Calculated properties

When unstrained SiC (P3m1) is measured, the volume is 10.34 Å³/atom (diffraction). According to PBEsol, 10H-SiC (space group P3m1) (-0.5% [0001] uniaxial strain) has a V/N of 10 Å3/atom.
According to MACE-MPA-0 (machine-learned potential), orthorhombic Ba2Ag2S3O (space group Fmmm) has a formation energy of -1.1 eV/atom.